Simulation summary

r2SCAN+SOC predicts that IrRhPt10 [C2/m] (+1.5% biaxial strain in the (001) plane) has a density of states N(E) averaged over approximately EF ± 0.4 eV of 1.395 states/eV per atom.
rSCAN gives Sc3Ru2Tl [#123] a density of states N(E) averaged over approximately EF ± 0.2 eV of 0.448 states/eV per atom.
AM05 gives Mg2In3 [R-3m] a formation energy of -0.07 eV per atom.
LDA (VWN) predicts that 1T-NbTe2 (under 2 GPa pressure) has a density of states N(E) averaged over approximately EF ± 0.2 eV of 0.671 states/eV per atom and an average Fermi velocity of 4.392 10⁵ m/s.
r²SCAN predicts that CsRbNa2S2 [#99] has a hole eff. mass (directional harmonic avg.) of 1.376 mₑ.
PBEsol+D3(BJ) predicts that AlSiCN [#156] has a calculated lowest direct bandgap of 4.336 eV.
LAK predicts that Al6N2P2SbAs [#1] (remark: doubtful: it includes the strain energy of another functional's geometry) has a formation energy of -0.62 eV per atom.
GGA-PBEsol predicts that Y2B [#166] (remark: without LO-TO splitting) has a top zone-centre optical mode of 437 cm-1.
r²SCAN predicts that Li2TlGaTe4 [I-4] (+2% uniaxial strain along [001]) has a unit-cell edge length a of 6.389 Å, a lattice constant c of 12.69 Å, a ρ_calc of 5.120 g/cm³, a ⟨dNN⟩ of 2.698 Å, a min. Te–1NN distance of 2.634 Å and a longest Te bond length in the first coordination shell of 2.883 Å.
SCAN+rVV10 gives YScCdAg [#99] a calculated band gap of 0.00 eV.
r2SCANh gives CsNaTa2O6 [Fm-3m] a calculated lowest direct bandgap of 3.290 eV.
r²SCAN predicts that Mo8CrW [P-1] has a density of states N(E) averaged over approximately EF ± 0.2 eV of 0.601 states/eV per atom.
GGA-PBEsol gives BaZn [P4/mmm] a dimensionless electron–phonon coupling λel-ph of 0.531 and a conduction-electron mean free path at 300 K of 5.631 nm.
r2SCAN+SOC gives La3AsPSe [#15] a density of states N(E) averaged over approximately EF ± 0.4 eV of 0.337 states/eV per atom and an E_mix (ref. La3As2Se and La3P2Se, both Immm) of 1.607 meV per atom.
HSE06+D3 predicts that Ca2AsPS6 [#146] (-0.5% (0001) biaxial strain) has a unit-cell edge length a of 6.534 Å, a lattice constant c of 20.20 Å, a ρ_calc of 2.524 g/cm³, a ⟨dNN⟩ of 2.236 Å, a min. Ca–1NN distance of 2.821 Å and a longest Ca bond length in the first coordination shell of 2.903 Å.
RPA@r2SCAN predicts that PdSn [#194] has a formation energy of -0.54 eV per atom.
r²SCAN predicts that In3PAs2 [#119] has a formation energy of -0.38 eV per atom.
rVV10 predicts that ScGa2AlN4 [#25] (remark: doubtful: it includes the strain energy of another functional's geometry) has a formation energy of -1.03 eV per atom.
HSE gives GeCu2O4 [#15] (+2.4% axial strain in the [100] direction) a magnetic moment per atom of 0.00 Bohr magnetons per atom.
HSE gives NiPd3In4 [Im-3m] (remark: doubtful: it includes the strain energy of another functional's geometry) a formation energy of -0.57 eV per atom.
optB86b-vdW gives Pb2CuO4 [I4/mmm] a formation energy of -0.97 eV per atom.
GGA-PBEsol predicts that Ir2Ni2GeSi [P4mm] has a mean atomic volume of 12.6 Å³ per atom.
WC gives SrLa2SnO6 [#148] a formation energy of -2.88 eV per atom.
In experiments on K2O (Fm-3m), the volume is 22.22 Å³/atom (diffraction). MACE-MPA-0 (machine-learned potential) predicts that K2O [#62] has a mean atomic volume of 21.8 Å³ per atom.